We ran PET-MAD-S 1.6 (machine-learned potential) on willemite-II Si3N4 and found that its bulk modulus is 259 GPa. In experiments on Si3N4 (P63/m), the bulk modulus is 270 GPa (equation of state).

When copper tin oxide (CuSnO2) [P4mm] is calculated with rVV10, the bulk modulus is 40 GPa.

When CoNi2Cu4 intermetallic [Imm2] is calculated with EAM (force field), the bulk modulus is 138 GPa.

When ScNiP [F-43m] is calculated with r²SCAN, the bulk modulus is 129 GPa.

We ran MACE-MPA-0 (machine-learned potential) on Ti2RhAl intermetallic [P4/mmm] (remark: doubtful: it relaxed to a cell whose proportions differ from the given one's by over 8%) and found that its bulk modulus is 148 GPa.

When Hg3S2Te [I4/mmm] is calculated with MACE-MPA-0 (machine-learned potential), the bulk modulus is 55 GPa.

We ran PET-MAD-S 1.6+D3(BJ) (machine-learned potential) on ordered MoSe1.25Te0.75 [P3m1] and found that its bulk modulus is 41 GPa.

When SrB6 [Pm-3m] (on the lattice of LaB6) is calculated with MACE-MPA-0 (machine-learned potential), the bulk modulus is 162 GPa.

We ran MACE-MPA-0 (machine-learned potential) on MnCo3PbSn3 intermetallic [R3] and found that its bulk modulus is 100 GPa.

We ran PBEsol on ordered CuIn0.5Ga0.5O2 [P-3m1] and found that its bulk modulus is 146 GPa.

We ran PBE on cadmium copper oxide (CdCuO2) [P4/mmm] and found that its bulk modulus is 136 GPa.

We ran PET-MAD-S 1.6 (machine-learned potential) on PbGe2Se3 [P-3m1] and found that its bulk modulus is 55 GPa.

When niobium molybdenum carbide (NbMoC2) [P4/mmm] is calculated with PET-MAD-S 1.6 (machine-learned potential), the bulk modulus is 263 GPa.

When cesium thorium fluoride (Cs2ThF6) [P-62m] is calculated with PBEsol, the bulk modulus is 44 GPa.

When rock-salt InN is calculated with optB88-vdW, the bulk modulus is 157 GPa. When it is measured, the bulk modulus is 170 GPa (rocksalt).

We ran PET-OMAD-S (machine-learned potential) on iridium palladium germanide (IrPdGe2) [Pmc21] and found that its bulk modulus is 154 GPa.